Simulation summary

Within PBE+U, trigonal Gd₆CdSi₂Te₁₄ in P3, No. 143 is found to have a V/N of 31.0 Å³/atom. Within PBE, KRu4O8 in I4/m (-0.5% uniaxial strain along [001]) is found to have a lattice parameter along the a axis of 9.959 Å, a length of lattice vector c of 3.149 Å, a ρ_calc of 6.076 g/cm^3, a nearest-neighbor distance averaged over all atoms of 2.042 Å, a distance from ruthenium to the closest atom in its first coordination shell of 1.935 Å and a longest Ru–neighbour distance in the first coordination sphere of 2.057 Å. In experiments on unstrained KRu4O8 (I4/m), a = 9.86, c = 3.135 Å (powder, X-ray diffraction). cubic tantalum carbide (TaC) in Fm3̄m, No. 225 (in the ZrC lattice) was studied in PBEsol, where its DOS(E_F) equals 0.371 states/eV per atom and its average v_F equals 8.701 10⁵ m/s. Within LDA, monoclinic Ag₂PbTe₃ in Cc, No. 9 is found to have a mean density of states in a window of roughly ±0.4 eV centred on E_F of 0.502 states/eV per atom. rhombohedral Pb₅Zr₃Hf₂O₁₅ in R3m, No. 160 (in the Pb₅Zr₃Ti₂O₁₅ lattice) was studied in PBE, where its nearest-neighbor distance averaged over all atoms equals 2.111 Å and its mean first-shell distance at the Hf site equals 2.051 Å. fluorite CdF2 in Fm-3m (at 4 GPa) was studied in PBE+D3, where its conduction-band effective mass equals 0.38 mₑ. When CdF2 (Fm-3m) at ambient pressure is measured, the electron mass is 0.4 m_e. trigonal W₂Mo₂S₇Te in P3m1, No. 156 ((0001) biaxial strain, ε = +0.75%) was studied in PBE+D3(BJ), where its V/N equals 18.3 Å³/atom. monoclinic ordered PtGe₀.₄Si₀.₆ in C2/m, No. 12 was studied in r2SCAN, where its formation energy equals -0.37 eV/atom.